Computed values

At the r2SCAN+D4 level, C substituting for N in Li3N (P6/mmm) (under +1% of biaxial strain in the (0001) plane, 1 in 8) (remark: doubtful: it includes the strain energy of another functional's geometry) shows a substitution energy of 4.10 eV.
At the r²SCAN level, AlB2P2As (P3m1) shows an electronic DOS in a window of about ±0.2 eV centered on the Fermi energy of 0.203 states/eV per atom.
According to PBE, the (11-20) surface of gadolinium indium nitride (GdInN₂) (R-3m) (d_slab = 5.2 Å) has a maximum local spin moment of 6.759 Bohr magnetons.
According to PBE, ordered PdTe₁.₂₅S₀.₇₅ (R3) has a volume per atom of 22.4 A^3/atom.
According to PET-MAD-S 1.6 (machine-learned potential), the (0 1 0) surface of WGeSi (Cmcm) (d_slab = 8.1 Å) has a specific surface energy of 1.65 J/m².
At the PBE level, a Pd substitutional on Au (next to 10 Au and 2 Sn) in Au₅Sn intermetallic (R32) (Pd doping level: 5%) shows an electronic DOS in a window of about ±0.4 eV centered on the Fermi energy of 0.303 states/eV per atom.
At the PBEsol level, platinum nickel silicide (PtNiSi₂) (Pm) shows a lattice parameter a of 5.330 Å, a lattice parameter b of 3.478 Å, a lattice parameter c of 11.59 Å, a density of 9.582 g/cm3, a mean distance to the closest neighbouring atom of 2.336 Å and a β (conventional cell) of 90.19 °.
According to PBE, the (1 0 0) surface of Al₃Sn intermetallic (I4/mmm) (d_slab = 4.3 Å) has an electronic DOS in a window of about ±0.2 eV centered on the Fermi energy of 0.424 states/eV per atom.
At the PBE level, a neutral Sb vacancy (next to 1 Al and 3 Ga) in GaAl2Sb3 (P3m1) (24-atom cell) (remark: doubtful) shows a net spin magnetization integrated over the cell of 0.327 Bohr magnetons and a maximum local spin moment of 0.025 Bohr magnetons.
At the PBEsol level, CSi5N8 (I-4) shows a lattice parameter a of 6.370 Å and a lattice parameter c of 6.162 Å.
According to PBEsol, a neutral B-on-Al antisite in AlBN2 (P3m1) (36-atom cell, from the pure elements) (remark: doubtful) has a defect formation energy of -0.02 eV.
At the rVV10 level, a neutral Al vacancy (site 3 of 3) in titanium aluminum oxide (TiAl₃O₆) (R3) (supercell of 40 atoms) (remark: doubtful) shows an electronic DOS in a window of about ±0.4 eV centered on the Fermi energy of 0.146 states/eV per atom and a spin polarization near the Fermi level of 72.00 %.
At the PBE level, rhombohedral chromium(III) chloride shows a computed width of the largest electronic gap close to EF of 1.813 eV and a computed E_gap (HOMO-LUMO) of 1.813 eV. Measurements on CrCl3 (R-3) find an optical gap of 1.76 eV (single crystal, low-temperature absorbance).
At the r²SCAN level, the (10-10) surface of Ti₃CN₂ (P-3m1) (d_slab = 7.9 Å) shows a vacuum work function of 3.97 eV.
According to BLYP, the (11-20) surface of In2AsP (P3m1) (6.3 Å film) has a VBM depth below vacuum of 5.08 eV.
At the PBEsol level, the (010) surface of InGaS3 (Cm) (7.7 Å film) (remark: doubtful: it includes the strain energy of another functional's geometry) shows a specific surface energy of 0.32 J/m².
According to LDA (VWN), rock-salt aluminum arsenide has a computed E_gap of 0.00 eV. Measurements on AlAs (phase not stated) find a band gap of 2.2 eV (at 0 or 4 K).
According to SCAN, a two-dimensional structure of BiSbTe₃ (P2₁/m) (N = 2 layers) has an electron affinity (EA) of 4.42 eV.
At the LDA level, the (1 0 0) surface of ThCr2Si2-type LaPd₂As₂ (d_slab = 12.7 Å) shows a vacuum work function of 4.08 eV.
According to PET-MAD-S 1.6+D3(BJ) (machine-learned potential), a two-dimensional structure of diindium pentatelluride (Cmc2₁) (1L) has an enthalpy of formation of -0.22 eV/atom.
According to RPBE, Ti2N (I41/amd) (remark: doubtful: it includes the strain energy of another functional's geometry) has an enthalpy of formation of -1.13 eV/atom. Experimentally, Ti2N (P42/mnm) has a formation enthalpy of -397.4 kJ/mol (handbook value quoted as experimental).
According to PBEsol, the (0 0 1) surface of zinc tin antimonide (P-4m2) (d_slab = 9.4 Å) has a specific surface energy of 0.20 J/m².
According to PW91, potassium silver copper oxide (KAgCu₆O₄) (R-3m) (remark: doubtful) has a direction-averaged hole mass mh (harmonic mean) of 0.787 m_0.
At the LDA level, orthorhombic platinum silicide (Pnma) shows an electronic DOS in a window of about ±0.2 eV centered on the Fermi energy of 0.223 states/eV per atom.